Calculated properties

formula, space group, system, method, remark, estimated Stokes shift of the Ce³⁺ emission [eV], estimated FWHM of each of the two Ce³⁺ emission bands at 300 K [meV]
Ca3GeO9Si2, No. 2, -, an estimate of Ce³⁺'s light (PBEsol ΔSCF and a learned potential's force constants), -, 0.27, 212
Gd3I3KNO2, No. 12, site: Gd3, an estimate of Ce³⁺'s light (PBEsol ΔSCF and a learned potential's force constants), -, 0.30, 237
Ca2O6Rb3Ta, No. 12, -, an estimate of Ce³⁺'s light (PBEsol ΔSCF and a learned potential's force constants), -, 0.30, 230
Ca2N8Si5, No. 9, -, an estimate of Ce³⁺'s light (r2SCAN+U ΔSCF and a learned potential's force constants), -, 0.42, 263
C2LaN4Na, No. 97, -, an estimate of Ce³⁺'s light (r2SCAN+U ΔSCF and a learned potential's force constants), -, 0.17, 168
Ca3O12Sc2Si3, No. 230, -, an estimate of Ce³⁺'s light (r2SCAN+U ΔSCF and a learned potential's force constants), -, 0.31, 237
CaMgW2O8, C2/m, -, an estimate of Ce³⁺'s light (r2SCAN+U ΔSCF and a learned potential's force constants), -, 0.54, 299
Li2BaSrGa2N4, P21/c, -, an estimate of Ce³⁺'s light (r2SCAN+U ΔSCF and a learned potential's force constants), -, 0.36, 246
C-type Gd2O3, -, -, an estimate of Ce³⁺'s light (r2SCAN+U ΔSCF and a learned potential's force constants), -, 0.52, 311
Ca4CuLi11N16P4Sr4, No. 1, -, an estimate of Ce³⁺'s light (r2SCAN+U ΔSCF and a learned potential's force constants), -, 0.48, 286
AlCaLuO4, No. 62, -, an estimate of Ce³⁺'s light (r2SCAN+U ΔSCF and a learned potential's force constants), -, 0.47, 287
Cs2H6LuRb, No. 225, -, an estimate of Ce³⁺'s light (PBEsol ΔSCF and a learned potential's force constants), -, 0.24, 318
GdO4Rb2Sc, No. 13, -, an estimate of Ce³⁺'s light (PBEsol ΔSCF and a learned potential's force constants), -, 0.25, 218
CGd2O5, No. 62, -, an estimate of Ce³⁺'s light (PBEsol ΔSCF and a learned potential's force constants), -, 0.21, 199
GdLaO3, No. 62, site: Gd, an estimate of Ce³⁺'s light (r2SCAN+U ΔSCF and a learned potential's force constants), -, 0.33, 247
AlCaFO4Sr2, No. 46, -, an estimate of Ce³⁺'s light (PBEsol ΔSCF and a learned potential's force constants), -, 0.17, 169
Ba4SrH4(CN2)3, No. 166, -, an estimate of Ce³⁺'s light (PBEsol ΔSCF and a learned potential's force constants), -, 0.33, 234
BaGaLuO2S2, No. 62, -, an estimate of Ce³⁺'s light (r2SCAN+U ΔSCF and a learned potential's force constants), -, 0.37, 260
Be2O7SiY2, No. 15, -, an estimate of Ce³⁺'s light (r2SCAN+U ΔSCF and a learned potential's force constants), in a strongly distorted host, 0.53, 305